Calculated properties

NiPt2Zn3Sn3 in I-4m2 by r2SCAN meta-GGA => flat-surface solar absorptance 26 %, −ε′/ε″ (633 nm) 1.29, 633 nm reflectivity 70 %, visible light transmittance of a film 10 nm thick 45 %, reflectivity difference ΔR between polarisations at λ = 633 nm 1 points, mean imaginary relative permittivity ε″ due to interband transitions in the 800–2500 nm range 26.1
β-Bi₂O₃ by r2SCAN, of the electrons alone, at long wavelengths => linear birefringence 0.032, optical refractive index 2.444; vs measured: Bi2O3 (P21/c): refractive index 2.45 (at 589 nm)
K₂Li₂Be₃F₁₀ in P2₁2₁2, No. 18 by r2SCAN meta-GGA => clamped-ion dielectric permittivity ε(∞) 1.67
Zn₈BN in P3m1, No. 156, wavelength: 532, thickness: 10 by DFT (PBEsol) => minimum ħω_p over polarizations 0.98 eV, ωp,mid/ωp,max (principal values) 1, energy width ΔE of the transparent range above the lowest plasmon resonance 0.00 eV, 532 nm reflectivity 76 %, −ε′/ε″ (532 nm) 0.55, lightness L* 89
ScZrN₂ in R-3m, No. 166 by DFT (PBEsol) => logarithmic average phonon frequency ω_log 41.1 meV, London magnetic penetration depth of the defect-free crystal 36 nm, intrinsic coherence length ξ0 418 nm, relative width of the superconducting gap distribution on the Fermi surface 37 %, λ⟨ω²⟩ 1050 meV²
tetragonal SnO by vdW-DF-cx => ρ 6.50 g/cm³, E_compound − E_competing phases -31 meV/atom, density of states at the Fermi level 0.03 per eV per atom; vs measured: density 6.446 g/cm³ (tetragonal)
LaRu4Ge4 in P4/mmm, element: Ge by a learned potential, harmonic, on a structure that the potential relaxed and DFT didn't => lowest zone-center optical phonon frequency (MLIP, imaginary shown as negative) 85 cm^-1, ML-potential frequency of the top Gamma-point phonon excluding the LO shift 271 cm^-1, lowest cell-doubling zone-boundary phonon frequency (MLIP, imaginary modes shown as negative) 51 cm^-1, imaginary soft-mode frequency from an ML potential (most negative value, 0 if none) 0 cm^-1, highest phonon frequency from a machine-learned interatomic potential 301 cm^-1, mean phonon frequency ⟨ω⟩ (MLIP) 170 cm^-1
chalcopyrite CuGaS₂, carriers: electrons by PBEsol, with the gap widened to HSE06's => optical dielectric constant ε∞ with the gap opened to match HSE06 6.8, static permittivity εs (HSE06-corrected band gap) 9.2
YTaO₄ in P2/c, No. 13, temperature: 300 by Boltzmann equation in PET-MAD, on a structure that the potential relaxed and DFT didn't => MLIP-BTE ⟨κ_lat⟩ at 300 K 6.93 W m-1 K-1, lattice contribution to the thermal conductivity at 300 K, maximum over all directions (Boltzmann transport, machine-learnt potential) 8.42 W m-1 K-1, phonon thermal conductivity κph in the direction where it is lowest, from the Boltzmann equation with an ML potential at 300 K 4.82 W m-1 K-1, highest-to-lowest directional ratio of lattice thermal conductivity κl at 300 K obtained by solving the BTE with a machine learning potential (MLP) 1.75, mean lattice contribution to the thermal conductivity at 300 K with all elements monoisotopic (Boltzmann equation, machine-learnt potential) 6.93 W m-1 K-1, average phonon linewidth as a percentage of frequency at 300 K from a BTE calculation with a machine learning potential (MLP) 1.9 %
RbMg₂GaF₆ in R3m, No. 160 by r2SCAN meta-GGA => ρ 4.02 g/cm³, cohesive energy 4.44 eV per atom
CuS in P-6m2 by DFT (PBEsol) => atomic volume 16.3 Å³ per atom; vs measured: CuS (P63/mmc): volume 16.96 Å³/atom (295 K, diffraction)
MgPdAl in Pnma, wavelength: 633, thickness: 10 by DFT (PBE) => minimum ħω_p over polarizations 5.12 eV, 633 nm reflectivity 76 %, −ε′/ε″ (633 nm) 1.21, lightness L* 87, colour coordinate a* 2, b* 17
TiReAl in I4mm, No. 107 by DFT (PBEsol) => net magnetic moment μ 0.00 μB per atom
LaGeBO₅ stillwellite in P3₁, No. 144 by r2SCAN meta-GGA => net magnetic moment μ 0.00 μB per atom
TmZn5 in P6/mmm by r2SCAN, at 300 K with vibrations => vibrationally corrected r²SCAN volume at 300 K 16.45 Å³ per atom
Fe2Be in I4/mmm by r2SCAN meta-GGA => net magnetic moment μ 1.59 μB per atom
PdCuH₂ in P-4m2, No. 115 by r2SCAN meta-GGA => calculated band gap Eg 0.00 eV
Th₂Pd₂S in I4/mmm, No. 139 by r2SCAN+rVV10 => enthalpy of formation -1.37 eV per atom
CaYMg₂ in Fm-3m, No. 225 by anisotropic Eliashberg theory in PBEsol => anisotropic Eliashberg Tc 0.0 K
BaHfN₂ in P4/nmm, No. 129 by r2SCAN meta-GGA => electron effective mass 0.33 m_e
full-Heusler Na₂TlSb by r2SCAN+rVV10 => atomic volume 26.2 Å³ per atom
K2NbOBr5 in Imm2 by a switching path (energies and Berry phases in r2SCAN+rVV10) => intrinsic coercive electric field Ec 9.8 MV/cm
Li2MgSnSe4 in I-42m by HSE06 hybrid DFT => calculated direct band gap 2.51 eV, calculated fundamental gap including spin–orbit effects 2.38 eV; vs measured: Li2MgSnSe4 (orthorhombic diamond-like, Pmn21): band gap 2.62 eV (powder, 300 K, UV-vis-NIR diffuse reflectance); Li2MgSnSe4 (orthorhombic): band gap 2.62 eV
Pb₂(CO₃)I₂ in P4/mbm, No. 127 by r2SCAN+rVV10 => calculated band gap Eg 2.38 eV
SrCaSi in Pnma, No. 62, gap: HSE06, wavelength: 589, thickness: 500 by r2SCAN with independent particles and HSE06's gap => high-frequency dielectric constant ε∞ in the independent-particle approximation 12.30
Zn₃Si₂S₃ in R3m, No. 160 by r2SCAN, of the electrons alone => optical refractive index 2.811, linear birefringence 0.093
Nb2NS2 in P-3m1 by r2SCAN meta-GGA => spin polarization P of the electric current (P < 0 for minority spin) 0.0 %, smallest unscreened plasma frequency for any polarisation direction 0.91 eV, ωp (maximum over directions) 4.75 eV, ρ × λ 18.0 10⁻¹⁶ Ω m², ρλ figure of merit along the optimum axis 12.3 10⁻¹⁶ Ω m², ρ × λ (worst-case axis) 228.8 10⁻¹⁶ Ω m²
PtTiS4 in P-3m1, temperature: 300 by Boltzmann equation in PET-MAD, on a structure that the potential relaxed and DFT didn't => MLIP-BTE ⟨κ_lat⟩ at 300 K 20.38 W m-1 K-1, lattice contribution to the thermal conductivity at 300 K, maximum over all directions (Boltzmann transport, machine-learnt potential) 30.19 W m-1 K-1, phonon thermal conductivity κph in the direction where it is lowest, from the Boltzmann equation with an ML potential at 300 K 0.74 W m-1 K-1, highest-to-lowest directional ratio of lattice thermal conductivity κl at 300 K obtained by solving the BTE with a machine learning potential (MLP) 40.79, mean lattice contribution to the thermal conductivity at 300 K with all elements monoisotopic (Boltzmann equation, machine-learnt potential) 20.83 W m-1 K-1, average phonon linewidth as a percentage of frequency at 300 K from a BTE calculation with a machine learning potential (MLP) 5.6 %
MoSi in Pm-3m, No. 221 by DFT (PBEsol) => net magnetic moment μ 0.00 μB per atom
TlLaO₂ in R3m, No. 160 by r2SCAN meta-GGA => ρ 7.94 g/cm³, cohesive energy 5.36 eV per atom
Li2ThSb2 in P-3m1 by r2SCAN+rVV10 => atomic volume 26.8 Å³ per atom
MgIn₂Se₄ in P2₁/m, No. 11, gap: HSE06, wavelength: 1550, thickness: 500 by r2SCAN with independent particles and HSE06's gap, at long wavelengths => index of refraction n(λ → ∞) at the independent-particle level 2.51, Δn(ω→0) in the IPA 0.018